DFT results

crystal	space group	case	theory	result	expt.
scheelite-type gadolinium orthovanadate	-	wavelength: 589	HSE06 with independent particles	absorption coefficient at 589 nm on HSE06's bands 0 per μm; electronic permittivity by independent particles on HSE06's bands 4.53; Abbe number on HSE06's bands 26.3	-
Mg<sub>3</sub>Ag<sub>4</sub>In (01-15)	R-3m	-	r2SCAN+rVV10	surface energy 1.12 J/m²	-
Nb3AsTe3	P63/m	-	r2SCAN+rVV10	volume 24.0 Å³ per atom	-
K<sub>2</sub>Ti<sub>3</sub>O<sub>7</sub>	P2<sub>1</sub>/m	-	r2SCAN	volume 13.3 Å³ per atom	-
perovskite bismuth indate	Pna2<sub>1</sub>	neutral bismuth-site vacancy	r2SCAN	change of the net moment by a vacancy 1 μB	-
double perovskite strontium zinc tungstate	P2<sub>1</sub>/c	-	r2SCAN	volume 12.5 Å³ per atom	volume = 12.52 Å³/atom (diffraction)
Sr<sub>2</sub>Ni<sub>2</sub>Cu<sub>15</sub>	R-3m	-	r2SCAN	formation energy 0.00 eV per atom	-
LiLaNi	Cmcm	-	r2SCAN	magnetic moment 0.00 μB per atom	-
ordered Mg<sub>0.75</sub>Zn<sub>0.25</sub>O	Pm-3m	-	an optimally tuned hybrid (PBE-based)	tuned share of exact exchange at short range 34.5 %; spread of the Wannier function that it's tuned on 0.89 Å²	-
BaIn<sub>2</sub>Al<sub>2</sub>	I4/mmm	-	r2SCAN+rVV10	magnetic moment 0.00 μB per atom	-
CaAs2P	P-1	(100) surface	r2SCAN+rVV10	ionization energy 3.41 eV	-
CdInSbTe	R3m	-	DD-r2SCANH with spin-orbit coupling	excess of the least direct gap over the band gap by DD-r2SCANH 0.00 eV	-
Ti<sub>2</sub>PbC MAX phase	-	-	r2SCAN+rVV10	magnetic moment 0.00 μB per atom	-
HfTa5C6	C2/m	neutral C vacancy, C-rich	r2SCAN	formation energy 0.70 eV	-
HfAl2Ge	I-4m2	-	r2SCAN	density 7.57 g/cm³; energy above competing phases 72 meV/atom; cohesive energy 4.70 eV/atom; states at Fermi level 0.21 per eV per atom	-
Zr<sub>4</sub>AlN<sub>2</sub>	Cmcm	-	PBEsol	shear modulus 98 GPa; Young's modulus 247 GPa	-